Simulation summary

Within r²SCANh, Bi8CoIn7O24 (P1) (spin polarization neglected) is found to have a V/N of 13.8 A^3/atom.
Within r2SCAN, Sc4As3S (R-3m) is found to have a V/N of 19.8 A^3/atom.
Within r²SCAN+rVV10, Sc5SbAs2 (Pnma) (no spin) is found to have a V/N of 21.0 A^3/atom.
Within r2SCAN, SmZrF7 (P2_1) is found to have a V/N of 16.2 A^3/atom. Experiment gives it a volume of 15.87 Å³/atom (diffraction).
Within r²SCAN+rVV10, GeSi3Te4 (Pm-3m) is found to have a V/N of 24.5 A^3/atom.
Within r²SCAN+rVV10, X2-Lu2SiO5 (C2/c) is found to have a V/N of 12.6 A^3/atom. Experimentally, it has a volume of 12.86 Å³/atom (293 K, diffraction).
Within r2SCAN, In2SiS4 (C2/m) is found to have a V/N of 21.4 A^3/atom.
ZnSnP14 (Pnma) was studied in HSE06, where its V/N equals 21.3 A^3/atom.
InVO4-III was studied in r²SCAN+rVV10, where its V/N equals 13.3 A^3/atom. In experiments on it, the volume is 13.53 Å³/atom (diffraction).
Au4Sb2O5 (Pnna) was studied in HSE06, where its V/N equals 17.1 A^3/atom.
YPS4 (I41/acd) was studied in r²SCAN+rVV10, where its V/N equals 22.5 A^3/atom. In experiments on YPS4 (I41/acd), the volume is 22.47 Å³/atom (diffraction).
La4Te3S (R-3m) was studied in r2SCAN, where its V/N equals 31.9 A^3/atom.